Simulation summary

At the DFT-PBEsol level, Zr4CN3 [I4/mmm] shows an electronic density of states near the Fermi level (within about 0.2 eV) of 0.290 states/eV per atom, a Hill-averaged shear modulus G_H of 171.5 GPa, a polycrystalline Young's modulus (Hill) of 421.9 GPa, a C11 of 568.6 GPa, a C12 of 112.2 GPa and a C13 of 108.1 GPa. At the DFT-HSE06 level, NbRhIr2 [P4/mmm] (on the lattice of NbRhCo2) shows an electronic density of states near the Fermi level (within about 0.2 eV) of 0.241 states/eV per atom and an avg. Fermi velocity v_F of 9.114 10⁵ m/s. At the DFT-HSE06 level, TaZr2 [I4/mmm] shows an electronic density of states near the Fermi level (within about 0.2 eV) of 1.012 states/eV per atom. According to DFT (LDA), LaGa3Al [I4mm] has an electronic density of states near the Fermi level (within about 0.2 eV) of 0.354 states/eV per atom. According to DFT (LDA), germanium phosphide (GeP) [I4mm] (on the lattice of SnP) has an electronic density of states near the Fermi level (within about 0.2 eV) of 0.304 states/eV per atom and an avg. Fermi velocity v_F of 11.31 10⁵ m/s. According to DFT-PBEsol, Pt2AuCu5 [I4/mmm] has an electronic density of states near the Fermi level (within about 0.2 eV) of 0.373 states/eV per atom, a Hill-averaged shear modulus G_H of 62.26 GPa, a polycrystalline Young's modulus (Hill) of 169.1 GPa, a C11 of 303.5 GPa, a C12 of 123.8 GPa and a C13 of 178.0 GPa. According to mBEEF, AgCu2Al [P-6m2] has an electronic density of states near the Fermi level (within about 0.2 eV) of 0.207 states/eV per atom and an avg. Fermi velocity v_F of 9.888 10⁵ m/s. According to MGGAC, VHfS3Se [P3m1] has an electronic density of states near the Fermi level (within about 0.2 eV) of 0.227 states/eV per atom, a spin polarization near E_F of 88.98 % and a maximum local spin moment of 1.405 μ_B. At the DFT (LDA) level, ordered In0.75Ga0.25 [Pm-3m] (on the lattice of Mg3Ga) shows an electronic density of states near the Fermi level (within about 0.2 eV) of 0.434 states/eV per atom and an avg. Fermi velocity v_F of 11.79 10⁵ m/s. At the optPBE-vdW level, PdNiAs [P-62m] shows an electronic density of states near the Fermi level (within about 0.2 eV) of 0.691 states/eV per atom. At the PBEsol+SOC level, Zr2As [I4/mmm] (-1% uniaxial strain along [001]) shows an electronic density of states near the Fermi level (within about 0.2 eV) of 0.622 states/eV per atom. At the DFT-r2SCAN level, TaSi [I41md] shows an electronic density of states near the Fermi level (within about 0.2 eV) of 0.791 states/eV per atom and an avg. Fermi velocity v_F of 2.468 10⁵ m/s. At the DFT-r2SCAN level, AuGeP2 [I-42d] (on the lattice of CuGeP2) shows an electronic density of states near the Fermi level (within about 0.2 eV) of 0.457 states/eV per atom. Experimentally, CoFe0.5Al0.5 (Pm-3m) has an ordered moment of 2.68 μB (film, 10 nm, for Fe, 300 K, XMCD sum rules). At the HISS level, full-Heusler Co2FeAl (-3% biaxial strain in the (001) plane) shows an electronic density of states near the Fermi level (within about 0.2 eV) of 0.369 states/eV per atom, a spin polarization near E_F of -34.06 %, a maximum local spin moment of 3.227 μ_B, a strain-induced change in total energy of 27.33 meV per atom and an avg. in-plane stress (+ = tension) of -9.467 GPa. According to HISS, RuIrGa2 [Fm-3m] has an electronic density of states near the Fermi level (within about 0.2 eV) of 0.170 states/eV per atom. According to r2SCAN+SOC, SrPtGe3 [I4mm] (+3.6% uniaxial strain along [001]) has an electronic density of states near the Fermi level (within about 0.2 eV) of 0.288 states/eV per atom, a strain-induced change in total energy of 7.379 meV per atom and a uniaxial tensile stress (negative in compression) of 3.367 GPa. At the DFT-PBEsol level, VRuCoSi3 [R3m] shows an electronic density of states near the Fermi level (within about 0.2 eV) of 0.717 states/eV per atom. According to DFT (LDA), AuCu2SiS4 [I-42m] has an electronic density of states near the Fermi level (within about 0.2 eV) of 0.633 states/eV per atom. According to OFR2, ZrCd2 [Fddd] has an electronic density of states near the Fermi level (within about 0.2 eV) of 0.793 states/eV per atom. At the PBEsol+D3(BJ) level, SnCd3SSe3 [R3m] shows an electronic density of states near the Fermi level (within about 0.2 eV) of 0.135 states/eV per atom. According to DFT-r2SCAN, Hg2Al [P63mc] has an electronic density of states near the Fermi level (within about 0.2 eV) of 0.360 states/eV per atom. According to DFT-r2SCAN, ScCu4Zn [F-43m] has an electronic density of states near the Fermi level (within about 0.2 eV) of 0.473 states/eV per atom. At the DFT-PBEsol level, Ti3N [Cmmm] (on the lattice of Ti3O) shows an electronic density of states near the Fermi level (within about 0.2 eV) of 0.652 states/eV per atom, an avg. Fermi velocity v_F of 2.798 10⁵ m/s, an unscreened plasma energy averaged over polarisation directions of 3.654 eV and a bulk resistivity × MFP, directional mean of 13.75 10⁻¹⁶ Ω m². According to DFT (LDA), NiAl2 [P-62m] (on the lattice of IrAl2) has an electronic density of states near the Fermi level (within about 0.2 eV) of 0.383 states/eV per atom.